r²SCANh predicts that Ruddlesden-Popper Ba$_{2}$S$_{4}$Zr has a lattice parameter along the a axis of 4.977 Å and a lattice parameter c of 15.796 Å. When it is measured, a = 4.854, c = 15.911 Å (single crystal, 100 K, single-crystal X-ray diffraction).